Compound & Symmetry & Case & Method & Remark & Result & measured \\
\hline
Mg₂Zn₃Te₅ & Cm, monoclinic & Bi at the Zn position (site 3 of 3), 1 out of 9 & GGA-PBE & doubtful & net spin magnetization integrated over the cell 0.042 μ_B; largest single-site spin moment (m_max) 0.015 μ_B & - \\
Ga₂Al₃P₂As₃ & Cm, monoclinic & - & revPBE & - & ΔH_f -0.48 eV/atom & - \\
NbSnS3Se & Cm & - & r2SCAN+D3(BJ) & - & average volume per atom 23.1 Å³/atom & - \\
TiW₆ & C2/m, monoclinic & (110) face, 13.0 Å thick film & GGA-PBEsol & - & mean nearest-neighbour distance 2.639 Å; height difference between the highest and lowest nuclei in the film 12.02 Å; minimum distance between any two atoms 2.514 Å & - \\
IrGe & Pnma, orthorhombic & (010) face, 3.6 Å thick film & r²SCAN & - & density of states within about 0.2 eV of the Fermi energy 0.617 states/eV per atom & - \\
Hf₃Se₅Te & R3, rhombohedral & 2D sheet, 1L & LDA & doubtful: the gap is so narrow that the bands may be inverted & m_e* 0.29 m₀ & - \\
Tl₄Al₄P₄SbAs₃ & P3m1, trigonal & - & r²SCAN & - & energy of mixing ΔE_mix (reference states: TlAlPAs and TlAlPSb, both in space group P3m1) 5.103 meV/atom & - \\
r-boron nitride & - & 2D sheet, 1L & HSE06@PBE & - & theoretical minimum direct energy gap 6.115 eV & BN (hexagonal (layered), P63/mmc): smallest direct gap = 6.42 eV (film, 300 K, photocurrent excitation spectroscopy) \\
M'-lutetium tantalate & - & - & GGA-PBE & doubtful: it includes the strain energy of another functional's geometry & ΔH_f -3.28 eV/atom & - \\
Cd₂As₃I & C2/c, monoclinic & (001) face, 7.8 Å thick film & GGA-PBEsol & - & mean nearest-neighbour distance 2.594 Å; height difference between the highest and lowest nuclei in the film 6.451 Å; minimum distance between any two atoms 2.422 Å & - \\
HfZr₅N₆ & C2/m, monoclinic & - & GGA-PBEsol & - & density of states within about 0.4 eV of the Fermi energy 0.304 states/eV per atom & - \\
zinc-blende SiGe & - & C at the Ge position, dopant: C, 12.5% & PW91 & - & theoretical energy gap between occupied and unoccupied states 0.000 eV & - \\
SnSiC2 & P63mc & (10-10) surface, 11.6 Å film & GGA-PBE & - & mean nearest-neighbour distance 1.940 Å; height difference between the highest and lowest nuclei in the film 10.67 Å; minimum distance between any two atoms 1.740 Å & - \\
GaBAs₂ & R3m, rhombohedral & - & AM05 & - & theoretical band gap 0.18 eV & - \\
In₃GaP₄ & Amm2, orthorhombic & Sn at the Ga position, 1 out of 4 & r²SCAN & doubtful: it includes the strain energy of another functional's geometry & substitutional energy 1.44 eV & - \\
SnSi₂ & C2/m, monoclinic & - & r2SCAN+SOC & - & density of states within about 0.4 eV of the Fermi energy 0.117 states/eV per atom & - \\
YP2 & Pnma & - & GGA-PBEsol & - & average volume per atom 18.3 Å³/atom & - \\
Pt₂TiAl₆ & C2/m, monoclinic & - & r²SCAN & - & density of states within about 0.4 eV of the Fermi energy 0.551 states/eV per atom & - \\
SmCd & Pm3̄m, cubic & - & GGA-PBE & - & unit-cell edge length a 3.905 Å; density 7.329 g/cm³; mean nearest-neighbour distance 3.382 Å; minimum distance between any two atoms 3.382 Å & a = 3.771 Å (diffraction) \\
HfTa₃O₈ & C2/m, monoclinic & - & LAK & doubtful: it includes the strain energy of another functional's geometry & ΔH_f -3.08 eV/atom & - \\
GaAl₃O₆ & R3, rhombohedral & neutral Li interstitial, supercell of 40 atoms & LDA & - & largest atomic shift in the host crystal 0.300 Å & - \\
Ge₂Si₅C & I4̄, tetragonal & neutral Ge antisite on the Si site (next to 1 C), 32-atom supercell, elemental reference states & PET-OMAD-S (machine-learned potential) & - & E_form 0.29 eV & - \\
BaSrTiMnO₆ & Pmmm, orthorhombic & - & MACE-MPA-0 (machine-learned potential) & - & arithmetic mean of the Voigt and Reuss shear moduli 93.38 GPa; modulus of elasticity (Hill average) 231.0 GPa; maximum zone-centre vibrational frequency of the computational cell 613.1 cm⁻¹; energy of mixing ΔE_mix (reference states: Sr₂TiMnO₆ and Ba₂TiMnO₆, both in space group P4/mmm) 3.169 meV/atom & - \\
HfZrSi₂O₈ & P2, monoclinic & - & GGA-PBEsol & - & maximum zone-centre vibrational frequency of the computational cell 916.6 cm⁻¹ & - \\